Mn2PtNi9 in P-3m1 / r2SCAN meta-GGA / wavenumber of the lowest-lying optical phonon at the Brillouin zone centre (negative if imaginary): 100.3 cm-1
TiVC2 in P-6m2 / PET-OMAD-S (machine-learned potential) / modulus of rigidity (Hill average): 92.19 GPa / VRH-averaged elastic modulus E: 242.8 GPa / ν (Hill average): 0.317
BeCd3SeTe3 in R3m / N12 / enthalpy of formation: -0.27 eV/atom
CdZnGeO4 in Pmc2_1 / GGA-PBEsol (remark: without LO-TO splitting) / top zone-centre optical mode: 701 cm-1
Ga3AlAsSb3 in P3m1 / HSE06 hybrid DFT / computed band gap: 0.00 eV
Li2ThGeSe4 in P2/m, on the lattice of Li2ThSnSe4 / r2SCAN meta-GGA / mean NN distance: 2.906 Å / mean bond length between the Ge site and its 6 nearest neighbours: 2.905 Å
Ti3MoWAl in I4/mmm / r2SCAN+SOC / enthalpy of formation: -0.19 eV/atom
Mo2C in Pnnm, keeping the Nb2C lattice / GGA-PBEsol / e-ph coupling constant: 0.788 / electron mean free path at 300 K: 2.827 nm [measured: unstrained Mo2C (Pbcn): electron–phonon coupling constant = 0.51 (polycrystal, by McMillan's formula, inverted McMillan formula)]
HfNi6Sb in P4/mmm / PET-OMat-S (machine-learned potential) / modulus of rigidity (Hill average): 78.03 GPa / VRH-averaged elastic modulus E: 203.4 GPa / C11: 258.6 GPa / C12: 134.6 GPa / C13: 130.6 GPa / C33: 244.2 GPa
PdSnSeS2 in C2/m / rev-vdW-DF2 / cell volume per atom: 24.8 Å³/atom
Zr2CuAs4 in P-4m2 / PET-OMat-S (machine-learned potential) / cell volume per atom: 18.8 Å³/atom
YScSeS in Cm / r2SCAN meta-GGA / average distance between Sc and its 6 nearest neighbours: 2.735 Å / average distance between Y and its 6 nearest neighbours: 2.796 Å
Cd3SeTe2 in Imm2 / r2SCAN meta-GGA / lattice parameter a: 4.543 Å / lattice parameter b: 13.62 Å / lattice parameter c: 6.398 Å / mass per unit volume: 5.632 g cm⁻³ / mean NN distance: 2.721 Å
NaAuBaTeSe in P2 / GGA-PBEsol / cell volume per atom: 31.7 Å³/atom
Zr2TaSe4Te2 in C2/m / rVV10 / wavenumber of the lowest-lying optical phonon at the Brillouin zone centre (negative if imaginary): 54.68 cm-1
Fe5CoTe6 in R-3 / r2SCAN meta-GGA (remark: doubtful: the run may have ended in a false, metastable or unconverged electronic or spin state) / computed band gap: 0.00 eV
L11 PtCu in R-3m, at 3 GPa / MACE-MPA-0 (machine-learned potential) / cell volume per atom: 13.8 Å³/atom
Sn2Ge5Si in P3m1 / AM05 / cell volume per atom: 25.7 Å³/atom
InAl3N2Sb2 in R3m / PET-OMAD-S (machine-learned potential) (remark: without LO-TO splitting) / top zone-centre optical mode: 701 cm-1
Ruddlesden-Popper Ba2SnO4 / AM05 / one-third of the trace of the high-frequency dielectric tensor: 4.264 / orientationally averaged refractive index in the long-wavelength limit: 2.065 / Δn (ne − no): 0.029
Ga3AlNAs3 in Pm / MACE-MPA-0+D3(BJ) (machine-learned potential) / wavenumber of the lowest-lying optical phonon at the Brillouin zone centre (negative if imaginary): 64.93 cm-1
ZrRu4Si3 in P4/mmm / MACE-MPA-0 (machine-learned potential) / bulk modulus: 271 GPa
PdCuSi2 in P4/mmm / AM05 (remark: doubtful) / average band velocity magnitude at EF: 8.015 10⁵ m/s
MnOsAl in P4/nmm / HSE12 / computed band gap: 0.00 eV
Sc2AgF8 in C2/m / HSE06 hybrid DFT / mean density of states in a window of roughly ±0.4 eV centred on EF: 0.192 states/eV per atom
HRhTe2 in Pmn2_1 / HSE12 / computed band gap: 0.00 eV
Au3VSe4 in P-43m, under biaxial strain of +0.75% in the (110) plane / r2SCAN+rVV10 / E_strained − E_unstrained: 0.498 meV/atom / direction-averaged in-plane stress σip (positive for tension): 0.399 GPa
GaAlTeS in P3m1, under biaxial strain of -0.8% in the (0001) plane / rev-vdW-DF2 / cell volume per atom: 26.1 Å³/atom
RbKAuP in P21/m / HSE06 hybrid DFT / electron band mass: 0.32 m_e
TiSiC2 in R3m, under biaxial strain of +2% in the (0001) plane / GGA-PBEsol / cell volume per atom: 11.9 Å³/atom
Fr2BaSrF6 in Fm-3m, +2% biaxial strain in the (111) plane / HSE06 hybrid DFT (remark: without LO-TO splitting) / top zone-centre optical mode: 404 cm-1
CuZr3N in Pmmm / r2SCAN meta-GGA / enthalpy of formation: -0.71 eV/atom